Calculated properties

zincblende CuO, +1.2% uniaxial strain along [110] / MACE-MPA-0 (machine-learned potential) / volume per atom 11.6 A^3/atom; vs experiment: unstrained CuO (C2/c): volume = 10.13 Å³/atom (diffraction)